First-principles data

Calculations on Mg₃NbAu₄ in P4/mmm ((001)-plane biaxial strain: +2%) with HISS+SOC (remark: doubtful: the k-mesh, or the interpolation on it, may be too coarse) yield a D(E) averaged from about 0.2 eV below to about 0.2 eV above EF of 0.327 states/eV per atom.

With OFR2, we obtain for Hf₂TiRu in P4/mmm ((001)-plane biaxial strain: +0.75%) a mean atomic volume of 18.1 Å3/atom.

With r2SCAN+rVV10, we obtain for TiRu₂Al₅ in Pmmm a formation energy per atom of -0.47 eV per atom.

With rigid-ion Morse (force field), we obtain for ZrGeO4 in Cmmm a Hill-averaged shear modulus GH of 135.2 GPa, a VRH-averaged elastic modulus E of 348.5 GPa, a Poisson's ratio (Hill) of 0.288, an aggregate compressional wave velocity VP of 8.932 km s⁻¹, a vt (polycrystal) of 4.870 km s⁻¹ and a ΘD (elastic) of 725.9 K.

Calculations on Hf4Mo in C2/m with HSEsol yield a mean atomic volume of 20.5 Å3/atom.

Calculations on ScAl₃S₄F₄ in P3m1 (with the lattice vectors of Al₃GaS₄F₄) with rVV10 yield an elastic stiffness coefficient c13 of 29.57 GPa, an elastic stiffness coefficient c33 of 36.75 GPa, an elastic stiffness coefficient c44 of 9.31 GPa and a Poisson's ratio (Hill) of 0.348.

Calculations on β-KrF₂ in P4₂/mnm (pressure: 4 GPa) with r2SCAN+rVV10 yield a harmonic mean of the directional hole effective masses of 1.617 m_0.

With HSE06, we obtain for Co2Cu3Al3 in Pmmm a magnetic moment per atom of 0.39 Bohr magnetons per atom.

Calculations on InGa₄Al₂N₇ in R3m with r²SCAN yield an electron band mass of 0.22 m_0.

Calculations on GdNiO₂ in P4/mmm with mBEEF yield a formation energy per atom of -2.33 eV per atom.

With MACE-MPA-0 (machine-learned potential), we obtain for Pd3InSn2 in P6/mmm an elastic stiffness coefficient c44 of 28.79 GPa, a Poisson's ratio (Hill) of 0.321, an aggregate compressional wave velocity VP of 3.931 km s⁻¹, a vt (polycrystal) of 2.017 km s⁻¹ and a ΘD (elastic) of 243.1 K.

Calculations on Co₄PtCu in P-6 with r²SCAN yield an aggregate compressional wave velocity VP of 5.152 km s⁻¹, a vt (polycrystal) of 2.498 km s⁻¹ and a ΘD (elastic) of 367.6 K.

With GGA-PBEsol, we obtain for Au3Hg2In3Se8 in P-4 (remark: without LO-TO splitting) an ω_max(Γ) of 203 1/cm.

With optB88-vdW, we obtain for Ba2Ta3O8 in C2/m (on the lattice of Ba2Ru3O8) a D(E) averaged from about 0.4 eV below to about 0.4 eV above EF of 0.333 states/eV per atom.

With HSE06, we obtain for GaAsAl4N2P4 in Cm a formation energy per atom of -0.52 eV per atom.

Calculations on MgHgZnS3 in P3m1 with LDA yield a formation energy per atom of -0.90 eV per atom.

With PET-OMat-S (machine-learned potential), we obtain for Cu₂ZnSnS₄ in Ama2 a mean atomic volume of 20.5 Å3/atom. Measurements on Cu2ZnSnS4 (I-4) find a volume of 20.02 Å³/atom (293 K, diffraction).

With GGA-PBEsol, we obtain for Sc₃SnP₂ in P6₃/mmc a lowest optical phonon frequency at Γ (imaginary shown as negative) of 56.53 1/cm.

With r²SCAN, we obtain for SnSi₃S₈ in C2 (remark: doubtful) a harmonic mean of the directional hole effective masses of 0.988 m_0.

With rVV10, we obtain for C₇H₈N₄Te in P2₁ ((010)-plane biaxial strain: -1%) a calculated E_gap of 1.37 eV.

With v2-sregTM, we obtain for B2 NiMn in Pm-3m (-2% uniaxial strain along [001]) a magnetic moment per atom of 2.22 Bohr magnetons per atom.

Calculations on Co₇Al in Fm-3m ((001)-plane biaxial strain: +0.8%) with r²SCAN yield a mean atomic volume of 11.1 Å3/atom.

With r²SCAN, we obtain for K₂MgI₄ in Cmmm (remark: without LO-TO splitting) an ω_max(Γ) of 207 1/cm.

Calculations on Mg₄ZnS₄Se in P1 with HSE06 yield a calculated minimum direct band gap of 4.035 eV.

With LDA, we obtain for Ni₃Cu₂Ga in Cmmm (+1% uniaxial strain parallel to [001]) a D(E) averaged from about 0.2 eV below to about 0.2 eV above EF of 0.580 states/eV per atom.

Calculations on WVS₂Te₂ in P-6m2 (ferromagnetic order) with r²SCAN yield a magnetic moment per atom of 0.19 Bohr magnetons per atom.

Calculations on DyCuNiGe₂ in I-4m2 with GGA-PBEsol (remark: doubtful) yield a D(E) averaged from about 0.2 eV below to about 0.2 eV above EF of 1.863 states/eV per atom.

Calculations on Al4ZrTi2O12 in R-3 with GGA-PBEsol yield an electron band mass of 2.51 m_0.

With r2SCAN-L, we obtain for Ba₃SrMg₄ in P4/mmm (remark: doubtful: it includes the strain energy of another functional's geometry) a formation energy per atom of -0.06 eV per atom.

Calculations on CaMgCu₂Sb₂ in P-3m1 with HSE06 (remark: doubtful: it includes the strain energy of another functional's geometry) yield a formation energy per atom of -0.55 eV per atom.

Calculations on Na2ScSbSe2S2 in P2/m with MS2 (remark: doubtful: it includes the strain energy of another functional's geometry) yield a formation energy per atom of -1.24 eV per atom.

With MACE-MPA-0 (machine-learned potential), we obtain for Ge2Sb2Te3S2 in Cm a lowest optical phonon frequency at Γ (imaginary shown as negative) of -134.2 1/cm.